Calculated properties

BaMg2P2O8 in R-3 was studied in MGGAC, where its electron effective mass m* equals 0.45 m₀.
Within r²SCAN, trigonal BaSi2 in P-3m1 (-1.2% uniaxial strain along [0001]) is found to have an a-axis lattice constant of 4.065 angstrom, a c-axis lattice parameter of 5.313 angstrom, a calculated density of 4.225 g/cm³, an avg. NN distance rNN of 2.727 angstrom, a shortest Ba nearest-neighbour distance of 3.304 angstrom and a longest Ba–X distance (X = first-shell neighbor) of 3.304 angstrom. Experimentally, BaSi2 (high-pressure form, EuGe2 type, P-3m1) has a density of 4.26 g/cm³. Experimentally, unstrained BaSi2 (P-3m1) has a = 4.047, c = 5.33 Å (experimental value quoted from Evers).
Heusler ScCo₂Sn was studied in HISS (remark: doubtful), where its lowest zone-center optical phonon frequency (negative if imaginary) equals 160.0 1/cm.
Within r²SCAN, K₂ZnPbO₄ in No. 10 is found to have a mh* (harmonic average over directions) of 1.428 m₀.